Calculated properties

According to r2SCAN+D3(BJ)-ATM, SrCaZnBiAs in Cmc2_1, orthorhombic has a ΔEf of -1.03 eV per atom.
According to RPA@r2SCAN, beta-molybdenum diboride has a ΔEf of -0.42 eV per atom. In the lab, MoB2 (hexagonal, P6/mmm) shows a formation enthalpy of -96.2 kJ/mol (298 K).
According to GGA-PBEsol, InGa2AlP4 in I-42m, tetragonal has a ΔEf of -0.39 eV per atom.
At the GGA-PBEsol level, Al3P2As in Imm2, orthorhombic shows a ΔEf of -0.52 eV per atom.
According to SevenNet-l3i5 (machine-learned potential), Cs3Na3H4F2 in Amm2 has a ΔEf of -0.87 eV per atom.
According to r2SCAN-L, TiMo2Si2C5 in P3m1, trigonal has a ΔEf of 0.03 eV per atom.
According to DFT-LDA, MnFe2Co3 in P4/mmm, tetragonal (remark: doubtful: it includes the strain energy of another functional's geometry) has a ΔEf of 0.09 eV per atom.
According to r²SCAN, Ag2AuAsSe4 in I-4, tetragonal has a ΔEf of -0.04 eV per atom.
According to HSE, W2V3MoCr2 in I4mm, tetragonal has a ΔEf of 0.18 eV per atom.
According to DFT-LDA, BaAlGaTe4 in P-42m, tetragonal has a ΔEf of -0.82 eV per atom.
According to GGA-PBEsol, Sn2GePb7 in R3m has a ΔEf of 0.27 eV per atom.
At the GGA-PBEsol level, BaCaAu2Zn2 in P-3m1 shows a ΔEf of -0.55 eV per atom.
At the HSE level, NbRuGe in P-6m2, hexagonal shows a ΔEf of -0.53 eV per atom.
According to GGA-PBEsol, Zr4V2CN5 in P3m1, trigonal has a ΔEf of -1.32 eV per atom.
At the r²SCAN level, Pb3ZnSe4 in P4/mmm shows a ΔEf of -0.56 eV per atom.
According to rSCAN, CsBeSb in P-6m2 (remark: doubtful: it includes the strain energy of another functional's geometry) has a ΔEf of -0.31 eV per atom.
According to GGA-PBEsol, Au10ZnAg in C2/m, monoclinic has a ΔEf of -0.06 eV per atom.
According to r2SCAN+SOC, Ta3Sn2PbSe6 in P-62m, hexagonal has a ΔEf of -0.69 eV per atom.
According to SCAN+rVV10, Ba2SrCaSe4 in Cmmm, orthorhombic has a ΔEf of -2.27 eV per atom.
At the r²SCAN level, Ga2SSe2 in Imm2, orthorhombic shows a ΔEf of -0.74 eV per atom.
At the BEEF-vdW level, CaMgAgAuZn in C222_1, orthorhombic shows a ΔEf of -0.39 eV per atom.
According to GGA-PBEsol, Ge6SSe3Te2 in Pmm2, orthorhombic has a ΔEf of -0.17 eV per atom.
At the HSE level, Be2Si2Bi3Sb in C2, monoclinic shows a ΔEf of 0.21 eV per atom.
According to DFT-LDA, Ca3STe2 in P-3m1, trigonal has a ΔEf of -1.89 eV per atom.
At the r²SCAN level, TiCu2 in Cmcm shows a ΔEf of -0.12 eV per atom.
At the GGA-PBEsol level, Pt2Al3 in P-3m1 shows a ΔEf of -1.00 eV per atom. Experimentally, it has a formation enthalpy of -475 kJ/mol (quoted from the de Boer and Pretorius compilations).
According to r²SCAN, KLiCdS2 in I-4m2, tetragonal has a ΔEf of -1.22 eV per atom.
According to r²SCAN, Ca2RuNiGe2 in P-4m2, tetragonal has a ΔEf of -0.57 eV per atom.
At the vdW-DF3-opt1 level, MgPd5Al4 in P4/mmm, tetragonal (remark: doubtful: it includes the strain energy of another functional's geometry) shows a ΔEf of -0.86 eV per atom.
According to HSE, MnNiPtAl in F-43m, cubic has a ΔEf of -0.79 eV per atom.
At the HSE level, Si9C in R3m, rhombohedral shows a ΔEf of 0.21 eV per atom.
According to r²SCAN, 3R-copper aluminum dioxide has a ΔEf of -2.29 eV per atom.